Calculated properties

PET-OMAD-S (machine-learned potential) run on Ba1 Cu2 O2 (#141), +3% biaxial strain in the (110) plane finished: average volume per atom = 16.5 Å³ per atom [experimental value: unstrained Ba1 Cu2 O2 (I41/amd): volume = 16.48 Å³/atom (diffraction)]
rigid-ion Morse (force field) run on GeSi3O8 (Cmmm) finished: average volume per atom = 8.6 Å³ per atom
PBEsol run on K2 O4 Te1 (#139), on the lattice of Rb2TeO4 finished: elastic stiffness constant C13 = 1.46 GPa, elastic stiffness constant C33 = 9.00 GPa, elastic stiffness constant C44 = 18.13 GPa, isotropic Poisson ratio (VRH) = 0.083, longitudinal wave velocity of the polycrystalline aggregate = 3.989 km s⁻¹, shear sound speed (polycrystalline) = 2.691 km s⁻¹
PET-OMat-S (machine-learned potential) run on Cd6 S5 Te1 (#146) finished: elastic stiffness constant C44 = 13.98 GPa, isotropic Poisson ratio (VRH) = 0.352, longitudinal wave velocity of the polycrystalline aggregate = 3.829 km s⁻¹, shear sound speed (polycrystalline) = 1.831 km s⁻¹, Debye temperature from elastic constants = 202.7 K
PBEsol run on ThCr2Si2-type BaRu₂As₂ (#139), on the lattice of BaMn2As2 finished: average nearest-neighbor distance ⟨dNN⟩ = 2.612 angstrom, average nearest-neighbor distance at the 4-coordinate Ru site = 2.408 angstrom
r²SCAN run on Ag3 Cu2 Mn3 (#71), on the lattice of Mn3Cu2Zn3 finished: average nearest-neighbor distance ⟨dNN⟩ = 2.582 angstrom, average nearest-neighbor distance at the 12-coordinate Ag site = 2.703 angstrom
LDA run on Co8 Ge1 (#139) finished: average DOS within approximately ±0.2 eV of the Fermi level = 1.093 states/eV per atom, spin polarization near EF = -44.65 %, maximum spin magnetic moment on a single atom = 1.336 μ_B
PBEsol+DMFT run on HfZr2Ni4Ge4 (Immm) finished: largest long-lived d-shell local moment in the paramagnetic state = 0.059 μ_B, maximum instantaneous local moment of a d shell = 1.001 μ_B, effective mass enhancement = 1.199
SOGGA run on SrNa2SiTe4 (I222) finished: heat of formation = -0.73 eV atom⁻¹
r²SCAN run on Au2 Ga1 Sn2 (#36) finished: heat of formation = -0.11 eV atom⁻¹
r2SCAN+D3(BJ) run on Ge1 Ni3 Te2 (#194) finished: average volume per atom = 17.9 Å³ per atom
HSE06 run on ordered Ba₀.₅Sr₀.₅GeSe₂ (#10) finished: conduction-band effective mass = 0.25 m_0
PET-OMAD-S (machine-learned potential) run on Al3 Rh2 (#70) finished: energy relative to the I4/mmm phase = 53.01 meV atom⁻¹
HSE06 run on Co1 Ge2 (#136), +2% biaxial strain in the (001) plane finished: calculated Eg = 0.00 eV [experimental value: unstrained Co1 Ge2 (phase not stated): band gap = 0 eV (metallic, no gap)]
HSE06 run on Ag1 Al4 Co2 Ru1 (#139) finished: heat of formation = -0.42 eV atom⁻¹
PET-OMat-S (machine-learned potential) run on Ir10 Mo1 V1 (#44) finished: heat of formation = -0.24 eV atom⁻¹
PBEsol run on ordered Cu₂NiSi₀.₅Ge₀.₅O₅ (#8) (remark: doubtful) finished: average volume per atom = 11.4 Å³ per atom
PBEsol run on Sc2Y2GaP5 (R-3m) finished: heat of formation = -1.21 eV atom⁻¹
PBEsol run on Bi2O3 (P-421c), +1% biaxial strain in the (001) plane finished: conduction-band effective mass = 0.31 m_0
PBEsol+DMFT run on PtCo5Al6 (Cmmm) finished: largest long-lived d-shell local moment in the paramagnetic state = 0.318 μ_B, maximum instantaneous local moment of a d shell = 1.353 μ_B, effective mass enhancement = 1.593
TPSS run on Fe7 Sn1 (#139) finished: average DOS within approximately ±0.2 eV of the Fermi level = 0.729 states/eV per atom, spin polarization near EF = -43.26 %, maximum spin magnetic moment on a single atom = 2.506 μ_B
r²SCAN run on La1 Pt2 Zn2 (#123) finished: lowest zone-centre optic mode frequency (negative when imaginary) = 69.30 cm^-1
PBEsol+DMFT run on NbCr3C4 (Pm-3m), -2% biaxial strain in the (001) plane finished: largest long-lived d-shell local moment in the paramagnetic state = 0.712 μ_B, maximum instantaneous local moment of a d shell = 2.020 μ_B, effective mass enhancement = 1.730
HSE06 run on ordered SnTe₀.₁₂₅S₀.₈₇₅ (#8) finished: calculated direct gap Eg,dir = 1.312 eV
r²SCAN run on Co2 Ni5 Sn1 (#139), at 2.5 GPa finished: average volume per atom = 11.5 Å³ per atom
SevenNet-0 (machine-learned potential) run on Co1 Ta1 Ti2 (#40) finished: heat of formation = -0.17 eV atom⁻¹
LDA run on Ge1 Pd1 S3 (#12) finished: optical absorption threshold at 10 per micron = 1.844 eV, reflectance at 589 nm = 35.61 %, index of refraction at 589 nm = 3.743, Im(ñ) at 589 nm = 0.869, index of refraction at 193 nm = 2.054, Im(ñ) at 193 nm = 1.763
WC run on Co1 O6 Ti1 Y2 (#148) finished: magnetic moment = 0.30 Bohr magnetons per atom
r²SCAN run on C15 NbCr2 (Fd-3m), at 3 GPa finished: average DOS within approximately ±0.2 eV of the Fermi level = 1.009 states/eV per atom
rev-vdW-DF2 run on Au2 H8 Sn1 (#2), -1.6% uniaxial strain along [100] finished: average volume per atom = 11.3 Å³ per atom
r2SCAN+D4 run on Bi2 O6 U1 (#164) (remark: without LO-TO splitting) finished: maximum zone-center phonon frequency (no LO-TO splitting) = 643 cm^-1
PBEsol run on NbNi8 (I4/mmm) finished: magnetic moment = 0.10 Bohr magnetons per atom